Within r2SCAN+U, VAl₂F₉ [#164] is found to have a bulk modulus of 128 GPa. Within HSE06, with r2SCAN's spin-orbit correction, zinc diselenide [#113] (light: sun, lifetime: 1, gap: HSE06, bands: semilocal) is found to have a calculated band gap in the cell of 1.85 eV. Fe₅Mn₂ [#2] was studied in DFT-r2SCAN, where its energy of formation equals 0.11 eV/atom. Within r2SCAN+rVV10, SrCl2F8 [I422] is found to have an energy of formation of -1.67 eV/atom. Nb₂HgO₆ [#12] was studied in DFT-HSE06, where its calculated least direct gap equals 4.17 eV. Within DFT-r2SCAN, Sr2TeF2 [P-3m1] is found to have a shear modulus of 26 GPa and a Young's modulus of 65 GPa. CsAlO2 [Fd-3m] was studied in G0W0 with the Bethe-Salpeter equation (from r2SCAN), where its calculated optical gap by G0W0 and the Bethe-Salpeter equation equals 6.81 eV, its energy of the lowest direct exciton by G0W0 and the Bethe-Salpeter equation equals 6.82 eV and its calculated binding energy of the exciton that the optical gap counts equals 0.60 eV. Within r2SCAN+rVV10, CaSb2Te4 [R-3m] is found to have a net moment of 0.00 μB/atom. The (101) surface plane of SnHgLi₂Te₄ [#121] was studied in DFT-r2SCAN, where its surface energy equals 0.23 J/m2. scheelite zirconium orthogermanate was studied in AFQMC on the volume (with the RPA's size correction and r2SCAN's curve), where its volume by AFQMC equals 10.39 Å³ per atom and its bulk modulus by AFQMC equals 240 GPa. In experiments on it, the volume is 10.41 Å³/atom (diffraction) and the bulk modulus is 238 GPa (high-pressure angle-dispersive powder X-ray diffraction). Mo₃ZrB₂C₂ [#38] was studied in DFT-r2SCAN, where its volume equals 11.0 Å³/atom. The (102) surface plane of chalcopyrite cadmium silicon diarsenide [#122] was studied in r2SCAN+rVV10, where its surface energy equals 0.79 J/m2. Within AFQMC on cohesion (with the RPA's size correction), calcium nitride bromide [#166] is found to have a cohesive energy by AFQMC of 4.052 eV per atom and a share of the cohesive energy that comes from correlation of 39 %. Within DFT-r2SCAN, the (211) surface plane of TlY₂LiO [#123] is found to have a surface energy of 1.22 J/m2. CdSb₂O₅ [#61] was studied in AMSET (on r2SCAN's bands), where its mobility of electrons in the cell equals 51.4 cm²/(V s) and its mobility of holes in the cell equals 2.7 cm²/(V s). Within DFT-r2SCAN, ZrBa₆O₈ [#225] is found to have a bulk modulus of 80 GPa. The (021) surface plane of CuZr₂GeSi₃ [#63] was studied in DFT-r2SCAN, where its work function equals 4.57 eV. GeTe₃ [#156] was studied in rev-vdW-DF2, where its volume equals 30.0 Å³/atom. hafnium indium carbide MAX phase was studied in DFT-r2SCAN, where its volume equals 17.6 Å³/atom. Within DFT-r2SCAN, CaRbPS₄ [#11] is found to have a volume of 26.2 Å³/atom. Within DFT-r2SCAN, the (311) surface plane of VTi₂O₄ [#43] is found to have a surface energy of 1.46 J/m2. Al₂MnSi [#136] was studied in DFT-r2SCAN, where its energy of formation equals -0.15 eV/atom. indium oxide hydroxide [#31] was studied in derived from DFT (r2SCAN), where its band gap of the r2SCAN run from which G0W0 starts equals 2.55 eV. MoK₂F₅ [#15] was studied in r2SCAN+U, where its volume equals 17.6 Å³/atom.